Calculated properties

rVV10 run on NiCoS2 (P-4m2), +1.5% uniaxial strain along [100] finished: lattice parameter c = 4.868 Å, ρ = 4.510 g/cm^3, mean NN distance = 2.230 Å, shortest S–X distance (X in the first shell) = 2.230 Å, distance from S to its farthest first-shell neighbor = 2.236 Å, average Poisson strain = -0.535 %
r²SCAN run on HfGeO4 (I41/a), -1.2% uniaxial strain along [100] finished: lattice parameter c = 10.56 Å, ρ = 8.481 g/cm^3, mean NN distance = 1.826 Å, shortest Ge–X distance (X in the first shell) = 1.766 Å, distance from Ge to its farthest first-shell neighbor = 1.769 Å, average Poisson strain = 0.379 % [experiment: unstrained HfGeO4 (I41/a): a = 4.862, c = 10.497 Å]